Simulation summary

Crystal	Space group	Case	Method	Remark	Result	expt.
Co2NiSi6	Cmcm, orthorhombic	-	DFT (PBE)	-	density of electronic states g(E) within roughly 0.4 eV on either side of the Fermi level 0.257 states/eV per atom	-
W3MoSi8	C2/m	+3% biaxial strain in the (010) plane	DFT (PBE)	-	density of electronic states g(E) within roughly 0.4 eV on either side of the Fermi level 0.160 states/eV per atom	-
O8Ru2VW	Cmmm, orthorhombic	-	DFT (PBEsol)	-	density of electronic states g(E) within roughly 0.4 eV on either side of the Fermi level 0.568 states/eV per atom	-
AlCNbTi	P63mc, hexagonal	-	DFT (PBEsol)	-	density of electronic states g(E) within roughly 0.4 eV on either side of the Fermi level 0.351 states/eV per atom; energy measured from that of the P-3m1 ordering with an unlike-pair fraction of 0% -19.92 meV per atom	-
RhCu5Al6	Pmmm	-	DFT (PBEsol)	doubtful	density of electronic states g(E) within roughly 0.4 eV on either side of the Fermi level 0.232 states/eV per atom	-
Bi2Sr2CaCu2O8	I4/mmm	at 1.5 GPa	DFT (r2SCAN)	-	density of electronic states g(E) within roughly 0.4 eV on either side of the Fermi level 0.156 states/eV per atom	-
Co7CuTa4	C2/m, monoclinic	-	AM05	-	density of electronic states g(E) within roughly 0.4 eV on either side of the Fermi level 1.335 states/eV per atom	-
C6Mo3VW2	P3m1, trigonal	-	DFT (r2SCAN)	-	density of electronic states g(E) within roughly 0.4 eV on either side of the Fermi level 0.306 states/eV per atom	-
AlB2-type B2W	P6/mmm, hexagonal	-	DFT-LDA	-	density of electronic states g(E) within roughly 0.4 eV on either side of the Fermi level 0.440 states/eV per atom	-
ReS3SeTi	P3m1, trigonal	ε_biax = -2% in the (0001) plane	PBE+D3(BJ)	doubtful	density of electronic states g(E) within roughly 0.4 eV on either side of the Fermi level 0.600 states/eV per atom; spin polarisation in the vicinity of the Fermi level 5.58 %	-
Ni7PtSi4	P-3m1, trigonal	under 5 GPa	rev-vdW-DF2	-	density of electronic states g(E) within roughly 0.4 eV on either side of the Fermi level 0.485 states/eV per atom	-
In2B5AlN8	P3m1	+1% biaxial strain in the (0001) plane	DFT (PBE)	-	density of electronic states g(E) within roughly 0.4 eV on either side of the Fermi level 0.051 states/eV per atom; strain energy E_s 2.080 meV per atom; average in-plane normal stress (+ tensile, − compressive) 4.256 GPa	-
CaFe2S4	Imma, orthorhombic	constrained to the CaFe2Se4 lattice	DFT (PBE)	-	density of electronic states g(E) within roughly 0.4 eV on either side of the Fermi level 0.777 states/eV per atom; max. atomic spin moment m_s 2.583 μ_B	-
BiGa3GeTe7	P3m1, trigonal	-	rVV10	doubtful: the average over energy may be far from the value at the Fermi level itself, and can even change the other way	density of electronic states g(E) within roughly 0.4 eV on either side of the Fermi level 0.459 states/eV per atom	-
Ge5Sn7	Cm, monoclinic	-	DFT (PBEsol)	-	density of electronic states g(E) within roughly 0.4 eV on either side of the Fermi level 0.154 states/eV per atom	-
CHfN5V5	P3m1, trigonal	ε_biax = -2.4% in the (0001) plane	LAK	-	density of electronic states g(E) within roughly 0.4 eV on either side of the Fermi level 0.556 states/eV per atom	-
C7Nb6Ta	R-3m, rhombohedral	-	vdW-DF-C09	-	density of electronic states g(E) within roughly 0.4 eV on either side of the Fermi level 0.371 states/eV per atom	-
hexagonal Mg2Ni	-	under 20 GPa	DFT (PBE)	-	density of electronic states g(E) within roughly 0.4 eV on either side of the Fermi level 0.425 states/eV per atom	-
Co2Fe2Ni7Ti	P-4m2, tetragonal	constrained to the MnFe2Co2Ni7 lattice	vdW-DF-cx	-	density of electronic states g(E) within roughly 0.4 eV on either side of the Fermi level 0.841 states/eV per atom; spin polarisation in the vicinity of the Fermi level -36.62 %; max. atomic spin moment m_s 2.747 μ_B	-
Hf3ZrSe3STe4	Cm	+1.6% uniaxial strain along [010]	DFT-LDA	-	density of electronic states g(E) within roughly 0.4 eV on either side of the Fermi level 0.228 states/eV per atom	-
AuCoCu	P3m1, trigonal	-	DFT (PBE)	-	density of electronic states g(E) within roughly 0.4 eV on either side of the Fermi level 0.927 states/eV per atom; max. atomic spin moment m_s 1.837 μ_B	-
ZrMoIr2Si2	Pmc21	at 2 GPa	DFT (PBE)	-	density of electronic states g(E) within roughly 0.4 eV on either side of the Fermi level 0.501 states/eV per atom	-
BFeW	Fmmm, orthorhombic	-	DFT (r2SCAN)	-	density of electronic states g(E) within roughly 0.4 eV on either side of the Fermi level 0.433 states/eV per atom; max. atomic spin moment m_s 2.589 μ_B	BFeW (Pnma): ordered moment = 0.8 μB (for Fe, 8 K, neutron powder diffraction)
O4VW	Pmma, orthorhombic	ferromagnetic	DFT (PBE)	-	density of electronic states g(E) within roughly 0.4 eV on either side of the Fermi level 0.516 states/eV per atom; spin polarisation in the vicinity of the Fermi level 30.09 %	-